InAlSe2 (space group P-6m2) / DFT (r2SCAN) / volume 28.4 Å^3/atom
monoclinic intermetallic U$_3$Pt$_3$Ga$_8$ (space group C2/m, monoclinic) / DFT (r2SCAN) / volume 18.5 Å^3/atom
CsGaS$_2$-mC16 / r2SCAN+rVV10 / volume 30.2 Å^3/atom [expt.: volume = 30.83 Å³/atom (diffraction)]
YBC4 (space group I41/amd) / DFT (r2SCAN) / volume 10.0 Å^3/atom
hexagonal uranium ruthenium antimonide URuSb (space group P$\bar{6}$2m, hexagonal) / DFT (PBE) / volume 20.9 Å^3/atom
Bi2CdSe4 (space group C2/m) / r2SCAN+rVV10 / volume 27.5 Å^3/atom
monoclinic Ag$_2$Br$_5$La$_2$O$_2$ (space group C2/m, monoclinic) / DFT (r2SCAN) / volume 24.6 Å^3/atom
triclinic CdCl$_2$Hg$_2$Se$_2$ (space group P1, triclinic), ISPIN = 1 / DFT (PBE) / volume 30.3 Å^3/atom